Calculations on the (100) surface of SnGeSi (Imm2) (6.2 Å film, hydrogen-capped) with PBEsol yield a conduction band minimum below the vacuum level of 3.43 eV.

Calculations on the WMo5(100) surface (#12) (15.4 Å thick) with EAM (force field) yield a surface formation energy of 2.55 J/m².

With LAK, we obtain for ruthenium incorporated on the iridium sublattice in Ir2Zn11 (#217) (1-in-4 replacement) (remark: doubtful: it includes the strain energy of another functional's geometry) a substitution energy of 0.81 eV.

With LDA, we obtain for As substituting for O (next to 1 Ti) in Ba2ZrTiO6 (P4mm) (1 in 24) a net spin magnetic moment per cell of 1 μ_B and a maximum local spin moment of 0.318 μ_B.

Calculations on Cs2CdHgBr6 (P-3m1) with PBEsol+D3 (remark: doubtful) yield a harmonic mean of the directional hole effective masses of 0.917 m0.

With LDA, we obtain for ScSbSeTe2 (#160) (remark: doubtful: it includes the strain energy of another functional's geometry) a formation enthalpy of -0.77 eV/atom.

Calculations on cubic SiP2 with r2SCAN yield a DOS within ~0.4 eV of EF of 0.106 states/eV per atom.

Calculations on a neutral Hf vacancy (6-fold site) in Hf2Zr2CN2 (R3m) (28-atom cell, from the pure elements) with PET-MAD-S 1.6 (machine-learned potential) yield a defect formation enthalpy ΔHf of 4.94 eV.

With r2SCAN+rVV10, we obtain for the InGaSb2(11-20) surface (#156) (6.7 Å thick) a valence band maximum below the vacuum level of 5.11 eV.

Calculations on a two-dimensional (2D) nanosheet of WMoTe2S2 with optB88-vdW (remark: doubtful: it includes the strain energy of another functional's geometry) yield a ΔE_mix vs. isostructural 2D WMoTe4 and 2D WMoS4 of -70.50 meV per atom.

Calculations on a sheet of Ga3Se2S (Cm) (2 layers) with HSE06@PBE (remark: doubtful) yield a valence band maximum below the vacuum level of 6.19 eV.

With PBEsol, we obtain for a (11-20) thin film of TaN (≈10 Å thick, Ta → V substitution at the outermost Ta sites) a DOS within ~0.2 eV of EF of 0.292 states/eV per atom, a spin polarization near EF of -1.77 % and a maximum local spin moment of 1.162 μ_B.

With PBEsol, we obtain for the delafossite CuInO2(10-10) surface (#166) (3.9 Å thick) a computed bandgap of 0.00 eV.

With PBE, we obtain for the Mg2CdZnO4(010) surface (#38) (16.0 Å thick) an average nearest-neighbour interatomic distance of 1.988 Å, a film thickness measured between the outermost atomic centers of 14.94 Å and a minimum interatomic distance of 1.898 Å.

With PBE, we obtain for Mg10ZnCdO12 (#2) (remark: doubtful) a harmonic mean of the directional hole effective masses of 2.445 m0.

Calculations on a sheet of Sb2Se2Te (R-3m) (1 layer) with revPBE+D3(BJ) yield a valence band maximum below the vacuum level of 5.28 eV.

With LDA, we obtain for Sb substituting for Hf in 1T-HfS2 (P-3m1) (under +3% of biaxial strain in the (0001) plane, 1 in 9) (remark: doubtful: the moment doesn't fit the electron count, so bands are partly filled on this k-mesh) a computed maximum gap around the Fermi energy of 0.967 eV and a computed energy of the lowest unoccupied state relative to the highest occupied state of 0.000 eV. Experiment gives undoped HfS2 (1T octahedral layered, P-3m1) a band gap of 1.96 eV.

Calculations on the CoNiSi4(110) surface (#141) (5.7 Å thick) with LDA yield a vacuum work function of 5.05 eV.

Calculations on niobium incorporated on the rhenium sublattice in ReO3 (#182) (16.7% Nb-doped, under +1.5% (0001) epitaxial strain) with PBEsol yield a DOS within ~0.4 eV of EF of 0.251 states/eV per atom.

With PBEsol, we obtain for the SnGeO4(001) surface (#88) (5.4 Å thick) a conduction band minimum below the vacuum level of 6.39 eV.

Calculations on the (110) surface of zinc-blende GaN (F-43m) (11.1 Å film) with PBE0@PBE yield a conduction band minimum below the vacuum level of 3.49 eV. When GaN (wurtzite, P63mc) is measured, the electron affinity is 4.1 eV (298 K).

With HSE06, we obtain for KLiNb2O6 (#5) a computed bandgap of 5.13 eV.

With LDA, we obtain for the PdSn(010) surface (#62) (4.0 Å thick) a vacuum work function of 4.70 eV.

With vdW-DF2, we obtain for the CsCl-type CoTi(110) surface (6.3 Å thick) (remark: doubtful: it includes the strain energy of another functional's geometry) a surface formation energy of 1.72 J/m².